{"formula": "monoclinic AlGa₂O₁₂P₃", "sg": "C2, No. 5", "case": "+3% uniaxial strain along [010], other dimensions held", "xc": "HSE06@PBE", "calculated energy gap [eV]": 6.47}
{"formula": "zinc-blende InP", "case": "-0.5% biaxial strain in the (001) plane", "xc": "GW (G0W0 from PBE)", "calculated energy gap [eV]": 0.92, "experiment": "unstrained InP (zinc blende, F-43m): band gap = 1.34 eV (300 K)"}
{"formula": "tetragonal I₂NaTl", "sg": "P4/mmm, No. 123", "xc": "HSE06@PBE", "calculated energy gap [eV]": 2.81}
{"formula": "orthorhombic BiBrO₂Sr", "sg": "Cmcm, No. 63", "xc": "HSE06", "calculated energy gap [eV]": 4.26}
{"formula": "Ti2GeSi3", "sg": "Aem2", "case": "on the lattice of W2GeSi3", "xc": "r2SCAN", "calculated energy gap [eV]": 0.00}
{"formula": "tetragonal Au₄KLaO₈", "sg": "I4̄, No. 82", "xc": "PBEsol", "calculated energy gap [eV]": 1.55}
{"formula": "monoclinic As₂Cl₂Co₂Ni", "sg": "Cm, No. 8", "case": "+2.25% shear strain between [010] and [001]", "xc": "PBE", "calculated energy gap [eV]": 0.00}
{"formula": "tetragonal Al₂Y₃", "sg": "P4₂/mnm, No. 136", "case": "+2.4% uniaxial strain along [001], other dimensions held", "xc": "LDA", "calculated energy gap [eV]": 0.00}
{"formula": "proustite (Ag₃AsS₃)", "xc": "TPSS", "calculated energy gap [eV]": 1.13, "experiment": "band gap = 1.85 eV (proustite, powder, diffuse reflectance spectroscopy)"}
{"formula": "BaCaZr2O6", "sg": "Cmmm", "xc": "HSE06@PBE", "calculated energy gap [eV]": 4.98}
{"formula": "KInSe2", "sg": "I-42d", "xc": "PBE+D3(BJ)", "calculated energy gap [eV]": 1.27, "experiment": "KInSe2 (C2/c): band gap = 2.71 eV (film, UV/visible spectroscopy)"}
{"formula": "trigonal O₂SnZn", "sg": "P3m1, No. 156", "xc": "PBE0", "calculated energy gap [eV]": 2.01}
{"formula": "rhombohedral AlSe₃Y", "sg": "R32, No. 155", "xc": "PBEsol", "calculated energy gap [eV]": 1.04}
{"formula": "monoclinic Hf₃ScSi₈Ti₄", "sg": "Pm, No. 6", "case": "+0.8% biaxial strain in the (001) plane", "xc": "PBE", "calculated energy gap [eV]": 0.00}
{"formula": "rhombohedral AlCr₂O₆V", "sg": "R3, No. 146", "case": "+2% biaxial strain in the (0001) plane, other dimensions held", "xc": "HSEsol", "remark": "not the ground state", "calculated energy gap [eV]": 3.10}
{"formula": "orthorhombic AlGa₂P₃", "sg": "Imm2, No. 44", "case": "on the lattice of Ga2AlAs3", "xc": "LDA", "calculated energy gap [eV]": 0.84}
{"formula": "tetragonal ordered Cd₀.₅Zn₀.₅S", "sg": "P4̄m2, No. 115", "xc": "HSE06@PBE", "calculated energy gap [eV]": 2.52}
{"formula": "trigonal ordered GaP₀.₅As₀.₅", "sg": "P3m1, No. 156", "case": "+4.5% shear strain between [11-20] and [1-100]", "xc": "HSE06@PBE", "calculated energy gap [eV]": 1.41, "experiment": "unstrained GaP0.5As0.5 (alloy, F-43m): band gap = 2.0 eV (300 K)"}
{"formula": "trigonal ordered Mg₀.₅Zn₀.₅O", "sg": "P3m1, No. 156", "xc": "PBE", "calculated energy gap [eV]": 1.56, "experiment": "Mg0.5Zn0.5O (alloy): band gap = 4.5 eV (film, metastable solid solution)"}
{"formula": "SrBiO2I", "sg": "Cmcm", "case": "-1% uniaxial strain along [100]", "xc": "r2SCAN", "calculated energy gap [eV]": 3.26}
{"formula": "hexagonal GaInO₃", "case": "+3% uniaxial strain along [0001]", "xc": "GW (G0W0 from PBE)", "calculated energy gap [eV]": 2.81, "experiment": "unstrained GaInO3 (β-Ga2O3 type, C2/m): band gap = 3.3 eV (approximate)"}
{"formula": "ordered W₀.₅Mo₀.₅Se₂", "case": "2D sheet", "xc": "RPBE", "calculated energy gap [eV]": 1.55}
{"formula": "B1 ClLi", "case": "+0.8% biaxial strain in the (110) plane", "xc": "HSE06@PBE", "calculated energy gap [eV]": 7.77, "experiment": "unstrained ClLi (Fm-3m): band gap = 9.4 eV"}
{"formula": "orthorhombic Ni₂Pd", "sg": "Immm, No. 71", "case": "+0.75% uniaxial strain along [001]", "xc": "AM05", "calculated energy gap [eV]": 0.00}
{"formula": "GaN", "sg": "P63/mmc", "xc": "HSE06", "calculated energy gap [eV]": 2.33, "experiment": "GaN (P63mc): band gap = 3.4 eV (bulk)"}
{"formula": "ZrMoS4", "case": "sheet", "xc": "GFN1-xTB (tight binding)", "calculated energy gap [eV]": 0.25}
{"formula": "tetragonal GaLuO₃", "sg": "I4/mcm, No. 140", "xc": "PW91", "calculated energy gap [eV]": 3.56}
{"formula": "Na2InSn", "sg": "P63/mmc", "xc": "PBEsol", "calculated energy gap [eV]": 0.00}
{"formula": "trigonal O₈Si₃Zr", "sg": "P3, No. 143", "xc": "HSE06", "calculated energy gap [eV]": 6.75}
{"formula": "rhombohedral C₃Ge₂Si₅", "sg": "R3m, No. 160", "case": "at 10 GPa", "xc": "PBE", "calculated energy gap [eV]": 0.00}
{"formula": "rhombohedral GeN₈Si₃SnZr", "sg": "R3m, No. 160", "case": "+2.4% uniaxial strain along [0001], other dimensions held", "xc": "PBE0@PBE", "calculated energy gap [eV]": 2.59}
{"formula": "ordered Bi₂S₁.₅Te₁.₅", "case": "2D sheet", "xc": "HSE06@PBE", "calculated energy gap [eV]": 0.84}